Computed values

* rhombohedral Ni3C, (10-10) face, 3.9 Å thin film: GGA-PBEsol work function φ 4.96 eV
* rock-salt NiO, (1 1 0) face, 5.7 Å thin film: optB86b-vdW (remark: doubtful) work function φ 5.18 eV [experiment: NiO (NaCl type, Fm-3m): work function 5.55 eV]
* Bi2InSbTe3Se3, neutral antisite In on the Te sublattice (next to 2 Bi, 2 In and 2 Sb) in a sheet, 20-atom host supercell: PBE+D3 (remark: doubtful) work function φ 4.78 eV
* tetragonal LuNi2B2C (I4/mmm), (1 0 0) face, 3.4 Å thin film: GGA-PBEsol work function φ 4.64 eV
* monoclinic Nb2As3P (Cm), (0 1 0) face, 5.0 Å thin film: GGA-PBEsol work function φ 4.37 eV
* NbGe2 (I4/mmm), (001) surface, 8.5 Å film: r²SCAN work function φ 4.22 eV
* orthorhombic TiTaSi4 (Amm2), (0 1 0) face, 7.1 Å thin film: r²SCAN work function φ 4.75 eV
* alpha-Bi, (0001) face, 7.8 Å thin film: GGA-PBEsol (remark: doubtful) work function φ 4.21 eV [experiment: Bi (α-As type, R-3m): work function 4.3 eV]
* rutile WO2, (1 0 0) face, 12.5 Å thin film: GGA-PBEsol work function φ 6.02 eV [experiment: WO2 (P21/c): work function 4.95 eV]
* MnP-type IrSi (Pnma), (0 0 1) face, 9.4 Å thin film: GGA-PBE work function φ 4.74 eV [experiment: IrSi (Pnma): work function 5.08 eV (photoemission in UHV)]
* rhombohedral Zr3C2 (R-3c), (0001) face, 10.7 Å thin film: GGA-PBEsol work function φ 4.36 eV
* Bi4Sb2Te9, neutral antisite Bi on the Te sublattice (next to 3 Bi) in a sheet, 30-atom host supercell: GGA-PBEsol (remark: doubtful) work function φ 5.17 eV
* MoCo (P4/mmm), (101) surface, 8.5 Å film: AM05 work function φ 4.67 eV
* ThB12 (Fm-3m), (001) surface, 11.3 Å film: r²SCAN+SOC work function φ 4.96 eV
* orthorhombic W2MoGe2Si4 (Imm2), (0 1 0) face, 9.8 Å thin film: r²SCAN work function φ 4.90 eV
* 3R-TaS2, sheet, 2-layer: r²SCAN+D3(BJ) work function φ 6.08 eV [experiment: TaS2 (P63/mmc): work function 5.6 eV]
* hexagonal MoRuN2 (P63/mmc), (11-20) face, 5.7 Å thin film: GGA-PBEsol work function φ 4.43 eV
* L10-ordered MnGa, (1 1 0) face, 7.7 Å thin film: r²SCAN work function φ 4.56 eV
* rock-salt TaC, (0 0 1) face, 8.9 Å thin film: GGA-PBEsol work function φ 3.59 eV [experiment: work function 4.3 eV ((001) face, experiment quoted from Aizawa)]
* CdO (Fm-3m), (001) surface, 11.8 Å film: BLYP (remark: doubtful) work function φ 4.72 eV
* bcc W, (1 1 1) face, 7.3 Å thin film: GGA-PBE work function φ 4.31 eV [experiment: work function 4.38 eV (single crystal, (111) face, from Richardson plot, thermionic emission)]
* alpha-Zr (P63/mmc), (11-20) face, 4.8 Å thin film: BLYP work function φ 2.92 eV [experiment: Zr (P63/mmc): work function 4.05 eV (thermionic)]
* orthorhombic ZrTiN (Pmn21), (1 0 0) face, 4.8 Å thin film: GGA-PBEsol work function φ 2.89 eV
* monoclinic NbWS2Te2 (Cm), sheet, 2-layer: r²SCAN+D3(BJ) (remark: doubtful) work function φ 4.90 eV